According to PBE0@PBE, α-cadmium sulfate (uniaxial strain ∥ [001]: -4.5%, transverse dimensions constant) has a calculated band gap of 5.84 eV.
At the r2SCAN+rVV10 level, hcp iridium (P6_3/mmc, No. 194) shows a density of states within about 0.2 eV of the Fermi level of 1.153 states/eV per atom and an energy relative to the fcc structure of 94.04 meV/atom.
According to PET-MAD-S 1.6 (machine-learned potential), Sc2YN3 (P-3m1) has a formation energy of -2.10 eV/atom.
At the PET-OMat-S (machine-learned potential) level, PtPd5GeSi2 (Amm2, No. 38) (remark: without LO-TO splitting) shows a highest zone-center phonon frequency of 375 cm-1.
At the BLYP level, AgLaO2 (P6_3/mmc, No. 194) (pressurized to 20 GPa) shows a lowest optical phonon at the zone centre (negative if imaginary) of -30.61 cm⁻¹, a mean electronic relative permittivity of 4.910, a long-wavelength refractive index (mean over directions) of 2.216 and a birefringence (extraordinary less ordinary index) of -0.066.
At the MACE-MPA-0 (machine-learned potential) level, Pd5Co3Ni2 (Cmmm) shows a volume of 13.4 Å³/atom.
At the GFN1-xTB (tight binding) level, w-boron arsenide shows a lowest optical phonon at the zone centre (negative if imaginary) of 127.8 cm⁻¹.
According to WC, MgTa2O6 (P42/mnm) (at 16 GPa) has a mean electron effective mass of 1.32 m_e.
At the PBEsol level, Zr2CaPbO6 (R3m, No. 160) shows a lattice constant a of 5.821 Å, a lattice constant c of 14.61 Å, a density of 6.109 g/cm³ and a mean distance to the nearest neighbour of 2.095 Å.
At the PET-MAD-S 1.6 (machine-learned potential) level, L12 LaPd3 (Pm-3m) (-2% biaxial strain in the (001) plane) shows a volume of 18.1 Å³/atom. When unstrained LaPd3 (Pm-3m) is measured, the volume is 18.98 Å³/atom (diffraction).
At the PBEsol level, cadmium hafnate (CdHfO3) (R3c, No. 161) (lattice fixed to that of ZnHfO3) shows a lowest optical phonon at the zone centre (negative if imaginary) of 95.92 cm⁻¹, a mean electronic relative permittivity of 4.859, a long-wavelength refractive index (mean over directions) of 2.204 and a birefringence (extraordinary less ordinary index) of -0.014.
According to rev-vdW-DF2, ReSnS2Se2 (P3m1, No. 156) has a density of 6.583 g/cm³, a mean distance to the nearest neighbour of 2.539 Å, a lattice constant a of 3.611 Å, a lattice constant c of 11.77 Å and a mean distance from the Re site to its 6 nearest neighbours of 2.496 Å.
At the PBE level, B1 yttrium arsenide shows a density of states within about 0.2 eV of the Fermi level of 0.113 states/eV per atom.
At the EAM (force field) level, AlCuTa (Amm2, No. 38) (pressurized to 2 GPa) shows a volume of 15.0 Å³/atom.
According to PBE, NaCl-type calcium telluride has a mean electronic relative permittivity of 6.588, a long-wavelength refractive index (mean over directions) of 2.567 and a birefringence (extraordinary less ordinary index) of 0.000.
At the SevenNet-l3i5 (machine-learned potential) level, PdNi2Co3 (P-3m1, No. 164) shows a volume of 11.7 Å³/atom.